DFT results

Na<sub>2</sub>CsNbO<sub>4</sub> (sodium cesium niobium oxide) (space group No. 121), ε<sub>biax</sub> = -3% in the (001) plane, all other strains zero by PBEsol => static dielectric constant 6.3
Mg<sub>2</sub>ZnSeTe<sub>2</sub> (space group No. 119) by PBEsol => static dielectric constant 8.9
InC3O6H3 (space group R3m) by r²SCAN => static dielectric constant 18.8
Rb<sub>2</sub>PdH<sub>6</sub> (rubidium palladium hydride) (space group No. 225), at a pressure of 3 GPa by PBEsol+D3(BJ) => static dielectric constant 5.1
Ca<sub>2</sub>SnTe<sub>3</sub> (calcium tin telluride) (space group No. 71) by PBEsol (remark: doubtful) => static dielectric constant 39.1
K<sub>2</sub>TeCl<sub>4</sub> (space group No. 139) by r²SCAN => static dielectric constant 6.7
Rb<sub>2</sub>MgCdF<sub>6</sub> (rubidium magnesium cadmium fluoride) (space group No. 225) by PBEsol => static dielectric constant 7.9
rock-salt thallium(I) bromide by r²SCAN => static dielectric constant 17.4; vs lab value: TlBr (Pm-3m): static permittivity = 30.6 (290 K)
Cs<sub>2</sub>PbF<sub>6</sub> (cesium lead fluoride) (space group No. 164), at a pressure of 4.5 GPa by r²SCAN => static dielectric constant 5.7
Mg<sub>2</sub>CdZn<sub>2</sub>Se<sub>5</sub> (magnesium cadmium zinc selenide) (space group No. 44) by PBEsol => static dielectric constant 9.2
Li<sub>2</sub>LaAlO<sub>4</sub> (lithium lanthanum aluminum oxide) (space group No. 121), ε<sub>biax</sub> = +1.6% in the (110) plane by PBEsol => static dielectric constant 15.0
CsRb<sub>3</sub>Pd<sub>2</sub>H<sub>8</sub> (cesium rubidium palladium hydride) (space group No. 81) by r²SCAN => static dielectric constant 5.7
AgGaSnO<sub>4</sub> (silver gallium tin oxide) (space group No. 82) by r²SCAN+D3(BJ) (remark: doubtful) => static dielectric constant 8.4
NaGeO<sub>6</sub>I (space group No. 149) by PBEsol => static dielectric constant 8.0
Pb<sub>3</sub>O<sub>4</sub> (lead(II,IV) oxide) (space group No. 55), ε<sub>biax</sub> = +1.5% in the (100) plane, all other strains zero by PBEsol => static dielectric constant 26.3; vs lab value: unstrained Pb3O4 (P42/mbc): static permittivity = 17.8
Mg<sub>2</sub>Zn<sub>3</sub>CdSe<sub>4</sub>Te<sub>2</sub> (space group No. 1) by r²SCAN => static dielectric constant 9.0